Simulation summary

orthorhombic GeSiO4 [Cmmm]
functional: DFT-HSE06
computed smallest valence-to-conduction band gap at the same k-point: 4.686 eV

rhombohedral WSTe [R3m], biaxial ε∥ = +1%, (0001) plane
functional: PBE+D3(BJ)
softest optical mode frequency at q = 0 (negative if unstable): 152.7 cm⁻¹
ε∞ (isotropic average): 15.07
zero-frequency electronic refractive index (directional average): 3.882

trigonal CuI [P3m1], biaxial ε∥ = +1%, (0001) plane
functional: PBE+D3
directionally averaged hole effective mass (harmonic mean): 0.708 mₑ
experimental value: unstrained CuI (γ, F-43m): hole mass = 1.4 m_e

orthorhombic In2AsSb [C222], under uniaxial strain of -1.5% in the [100] direction, other dimensions fixed
functional: DFT-PBE
average nearest-neighbor distance: 2.915 Å
distance from indium to the closest atom in its first coordination shell: 2.871 Å
longest In–neighbour distance in the first coordination sphere: 3.137 Å

trigonal AlB5N3P3 [P3m1]
functional: rev-vdW-DF2
E_form: -0.3 eV atom⁻¹

TiBr2 [Fm-3m]
functional: DFT-PBEsol
Debye temperature ΘD from the average sound velocity: 265.2 K

Sb3O7F [Cmmm], +2% biaxial strain in the (010) plane, other dimensions held
functional: DFT-PBE
average nearest-neighbor distance: 2.008 Å
distance from oxygen to the closest atom in its first coordination shell: 1.955 Å
longest O–neighbour distance in the first coordination sphere: 2.136 Å

Cu3Au-type Pt3Zn, under uniaxial strain of +1% in the [001] direction
functional: MACE-MPA-0 (machine-learned potential)
atomic volume: 15 Å³ per atom
experimental value: unstrained Pt3Zn (Pm-3m): volume = 14.75 Å³/atom (diffraction)

rhombohedral Ga3AlAs4 [R3m], under uniaxial strain of -1% in the [1-100] direction
functional: PET-MAD-S 1.6 (machine-learned potential)
total energy per atom referenced to zero strain: 0.724 meV/atom
stress along the uniaxial loading direction (positive for tension): -1.039 GPa

WGeSi [I4mm], +1% biaxial strain in the (001) plane
functional: PET-OMAD-S (machine-learned potential)
total energy per atom referenced to zero strain: 3.799 meV/atom
mean in-plane stress σ∥ (positive = tensile): 4.227 GPa

tetragonal WMoO6 [P4/mmm]
functional: DFT-PBEsol
remark: doubtful
density of states N(E) averaged over approximately EF ± 0.2 eV: 0.101 states/eV per atom

ThCr2Si2-type BaRh2As2 [I4/mmm], under uniaxial strain of +1% in the [100] direction
functional: DFT-r2SCAN
atomic volume: 21 Å³ per atom

trigonal NbZr2N3 [P-3m1]
functional: LAK
density of states N(E) averaged over approximately EF ± 0.2 eV: 0.350 states/eV per atom

monoclinic Co4GeSi3 [P21], under uniaxial strain of +3.6% in the [010] direction
functional: GFN1-xTB (tight binding)
atomic volume: 13 Å³ per atom

BaPbO3 [Imma], +2.4% biaxial strain in the (001) plane
functional: DFT-PBE
mean in-plane stress σ∥ (positive = tensile): 3.744 GPa

rhombohedral Ga3AlBi4 [R3m]
functional: HSEsol
computed bandgap energy: 0.0 eV

tetragonal MgZnO2 [P-4m2], strained +4.5% in shear between [100] and [001]
functional: rigid-ion Morse (force field)
total energy per atom referenced to zero strain: 4.712 meV/atom
stress in shear: 2.783 GPa

rhombohedral LaYAl2O6 [R32]
functional: DFT-PBE
a: 5.362 Å
c lattice constant: 13.00 Å
volumetric mass density: 5.813 g/cm³
average nearest-neighbor distance: 2.003 Å
distance from oxygen to the closest atom in its first coordination shell: 1.907 Å
longest O–neighbour distance in the first coordination sphere: 1.932 Å

monoclinic SnCd3Se2Te2 [C2/m]
functional: DFT-PBE
E_form: -0.4 eV atom⁻¹

cubic ZrNi5 [F-43m]
functional: MACE-MPA-0 (machine-learned potential)
E_form: -0.3 eV atom⁻¹
experimental value: formation enthalpy = -209.9 kJ/mol (powder, calorimetry)

tetragonal Sc2In2AlN5 [I4mm]
functional: PET-OMat-S (machine-learned potential)
E_form: -0.8 eV atom⁻¹

Hf3SnO8 [P-43m], at 10 GPa
functional: DFT (LDA)
atomic volume: 10 Å³ per atom

trigonal Mg2STe [P3m1]
functional: DFT (LDA)
computed smallest valence-to-conduction band gap at the same k-point: 1.352 eV

tetragonal Pb2FeTaO6 [P4/mmm], (100) in-plane biaxial strain of +2%, no out-of-plane cell relaxation
functional: DFT-PBE
total magnetic moment per atom: 0.4 μ_B/atom